Calculated properties

ferroelectric orthorhombic ZrO$_2$ was studied in DFT (r2SCAN), where its V/N equals 11.4 A^3/atom. When it is measured, the volume is 11.28 Å³/atom (diffraction).

PtAgCuNi (space group Pmmm) was studied in DFT (r2SCAN) (remark: doubtful: it includes the strain energy of another functional's geometry), where its E$_{form}$ equals 0.02 eV/atom.

ordered HfGa$_{0.75}$Al$_{0.25}$ (space group Pmmm) was studied in rSCAN (remark: doubtful: it includes the strain energy of another functional's geometry), where its E$_{form}$ equals -0.43 eV/atom.

Eu3PBi (space group P-6m2) was studied in PET-OMat-S (machine-learned potential) (remark: without LO-TO splitting), where its highest phonon wavenumber at q = 0 (without LO–TO splitting) equals 230 1/cm.

ordered Si$_{0.5}$Ge$_{0.25}$Sn$_{0.25}$ (space group R3m) (+3% biaxial strain in the (10-10) plane) was studied in GFN1-xTB (tight binding), where its strain energy equals 17.53 meV atom⁻¹ and its average in-plane stress (tensile positive) equals 3.620 GPa.

Within GFN1-xTB (tight binding), SnSi7 (space group Amm2) (+1% biaxial strain in the (001) plane) (remark: without LO-TO splitting) is found to have a highest phonon wavenumber at q = 0 (without LO–TO splitting) of 452 1/cm.

Al$_3$AsSb$_2$ (space group Imm2) was studied in PET-MAD-S 1.6 (machine-learned potential), where its Hill-averaged shear modulus G$_H$ equals 31.56 GPa and its E$_{VRH}$ equals 79.58 GPa.

FeSi-type OsSi (space group P2$_1$3) was studied in PET-MAD-S 1.6 (machine-learned potential), where its lowest zone-center optical phonon frequency (negative if imaginary) equals 106.6 1/cm.

Within SevenNet-l3i5 (machine-learned potential), Ag2NiSn (space group Pmm2) (+1.5% biaxial strain in the (001) plane) is found to have a V/N of 17.3 A^3/atom.

rhombohedral GeSe (+2% biaxial strain in the (0001) plane) was studied in GW (G0W0 from PBE) (remark: doubtful: the gap is so narrow that the bands may be crossed or inverted), where its theoretical direct gap E$_g$,dir equals 0.131 eV. As measured, unstrained GeSe (Pnma) has a smallest direct gap of 1.15 eV (single crystal, room-temperature absorption).

austenite (Fe) was studied in revPBE (remark: not the ground state), where its total magnetic moment per atom equals 1.06 μB per atom. In experiments on Fe (fcc, Fm-3m), the saturation moment per atom is 2.5 μB (film, metastable fcc, epitaxial, high-spin, lattice constant 3.65 A).

Li$_2$HfO$_3$ (space group C2/m) (+1% biaxial strain in the (001) plane) was studied in DFT-PBE, where its strain energy equals 2.143 meV atom⁻¹ and its average in-plane stress (tensile positive) equals 3.074 GPa.